{"compound": "rhombohedral potassium manganese hafnium sulfide (K₂MnHf₃S₈)", "space_group": "R3m", "method": "HSE06", "theoretical lowest direct bandgap [eV]": 1.85, "theoretical band gap with SOC [eV]": 1.81}
{"compound": "monoclinic rubidium promethium scandium telluride (Rb₃Pm₂ScTe₆)", "space_group": "C2/m", "method": "HSE06", "remark": "4f levels left out", "theoretical lowest direct bandgap [eV]": 2.44}
{"compound": "CdZnSe2", "space_group": "R3m", "method": "HSE06", "theoretical lowest direct bandgap [eV]": 1.73, "theoretical band gap with SOC [eV]": 1.59, "theoretical min. direct gap (incl. SOC) [eV]": 1.59, "measured": "CdZnSe2 (alloy, F-43m): band gap = 2.1 eV (experimental value quoted from Adachi's 2009 compilation)"}
{"compound": "orthorhombic Pb₂OClF", "space_group": "Cmme", "method": "HSE06", "theoretical lowest direct bandgap [eV]": 3.64, "theoretical band gap with SOC [eV]": 3.39, "theoretical min. direct gap (incl. SOC) [eV]": 3.47}
{"compound": "cubic bismuth iridium telluride (BiIrTe)", "space_group": "P2₁3", "method": "HSE06", "theoretical lowest direct bandgap [eV]": 1.24, "theoretical band gap with SOC [eV]": 0.87, "theoretical min. direct gap (incl. SOC) [eV]": 1.12}
{"compound": "β-CsSb", "space_group": "P2₁/c", "method": "HSE06", "theoretical lowest direct bandgap [eV]": 1.06, "theoretical band gap with SOC [eV]": 1.02, "theoretical min. direct gap (incl. SOC) [eV]": 1.02, "measured": "CsSb (P212121): band gap = 0.8 eV"}
{"compound": "trigonal PaS₂O₈Br", "space_group": "P3̄m1", "method": "HSE06", "theoretical lowest direct bandgap [eV]": 2.64, "theoretical band gap with SOC [eV]": 2.34, "theoretical min. direct gap (incl. SOC) [eV]": 2.34}
{"compound": "CdTcF6", "space_group": "R-3", "method": "HSE06", "theoretical lowest direct bandgap [eV]": 4.99}